Calculated properties

compound  space group  system  theory  remark  result  lab value
HgTl₄I₆  P4/mnc, No. 128  neutral missing iodine atom  r2SCAN+rVV10  -  M_tot(with vacancy) − M_tot(pristine) 1 μ_B  -
AuPt₆K₃B₂  R3̄m, No. 166  (0001) facet, slab: large  DFT-r2SCAN  -  meta-GGA (r2SCAN) adsorption energy for *H -0.50 eV; r²SCAN adsorption energy of OOH 2.96 eV; difference in adsorption energy (H minus OOH) at the r2SCAN level -3.46 eV  -
Zn3MoN4  Pmn21  -  DFT-r2SCAN  -  theoretical density 5.97 g/cc; formation energy with respect to competing phases -128 meV per atom; crystal binding energy relative to isolated atoms 4.01 eV atom⁻¹  -
Ta₃AgO₈  Ibam, No. 72  -  DFT-r2SCAN  -  static dielectric constant κ 50  -
CaYAlO4  I4mm  -  DFT-r2SCAN  -  shear modulus 116 GPa; Young's modulus 287 GPa  -
BaBi2Nb2O9  Cmc21  -  DFT-HSE06  -  calculated Eg 3.6 eV  BaBi2Nb2O9 (I4/mmm): band gap = 3.3 eV (powder, UV-visible absorption edge)
TaZr₈Si₇O₃₂  I4̄, No. 82  -  PBE0  -  volume 10 A^3/atom  -
Sc2GeTe4  C2/m  Pb on Sc's site  the study of a defect (r2SCAN+rVV10, against HSE06's band edges)  -  mid-gap defect formation energy in the most favourable chemical-potential limit 0.32 eV; formation energy of the defect on its preferred site (Fermi level at midgap, most favourable chemical potentials) 0.32 eV  -
Cu₃Zr₃O  Fd3̄m, No. 227  helium interstitial defect  DFT-r2SCAN  in a cell of 28 atoms  binding energy (BE) of one additional He atom -2.35 eV; partial atomic volume of a single added He atom 2.6 Å^3  -
Sc8In7HfF48  R-3  -  DFT-r2SCAN  the magnetic order is undecided  magnetization M 0.0 μB/atom  -
TiPd6Bi  P4/mmm  -  r2SCAN+rVV10  -  bulk modulus 170 GPa  -
NiLi₂OF₂  I4/mmm, No. 139  -  DFT-HSE06  -  calculated smallest direct gap 4.70 eV  -
InCdAgSe₃  Cc, No. 9  -  r2SCAN+rVV10  -  magnetization M 0.0 μB/atom  -
Ni3Sn-type InNi₃  -  (0001) facet  DFT-r2SCAN  on (0001), next to Ni  adsorption energy ΔE_ads of H₂S dissociated into neighboring fragments, calculated with r2SCAN -2.26 eV  -
PtZr  Cmcm, No. 63  (110) facet  DFT-r2SCAN  -  vacuum work function 4.3 eV  -
Al₄Co₅Tc  P4/mmm, No. 123  -  DFT-r2SCAN  -  bulk modulus 180 GPa  -